Simulation summary

MgLa2MnO6 (No. 148) | r2SCAN+rVV10 | mean atomic volume: 11.5 Å3/atom
Mn2CoSn (F-43m) | GW (G0W0@PBEsol) | density of states within about 0.2 eV of the Fermi energy: 0.982 states/eV per atom | spin polarization around the Fermi energy: -47.41 %
Nb2Se5 (No. 59) | HSE06+D3(BJ) | mean atomic volume: 30.0 Å3/atom
KRuO3 (No. 148) | optB86b-vdW (remark: doubtful: it includes the strain energy of another functional's geometry) | formation energy per atom: -1.42 eV per atom
D022 VPd3 | mBEEF | net magnetization: 0.39 μB per atom
Ge9Sn (No. 82) | DFT-HSE06 | theoretical smallest direct gap: 0.557 eV [experiment: Ge0.9Sn0.1 (alloy, Fd-3m): smallest direct gap 0.53 eV (film, 59 nm, 82 K, photovoltage spectroscopy)]
GaBAs2 (No. 115) | SCAN | theoretical smallest direct gap: 0.948 eV
KNaTl2Cl8 (No. 82), -1% strain applied along the [100] axis | DFT-PBEsol (remark: doubtful) | harmonic mean of the directional hole effective masses: 2.289 m_e
Pb3ZnSeTe3 (No. 156) | DFT-r2SCAN | mean atomic volume: 39.3 Å3/atom
LaNiIn (No. 189) | MACE-MPA-0 (machine-learned potential) | mean atomic volume: 22.5 Å3/atom
Fe2AsI (No. 160), 3 GPa | r2SCAN+rVV10 | density of states within about 0.2 eV of the Fermi energy: 0.614 states/eV per atom | average v_F: 2.669 10⁵ m/s | spin polarization around the Fermi energy: -14.89 % | largest local magnetic moment (spin contribution): 2.574 μB
BaPbNCl (No. 25) | rVV10 | mean atomic volume: 27.7 Å3/atom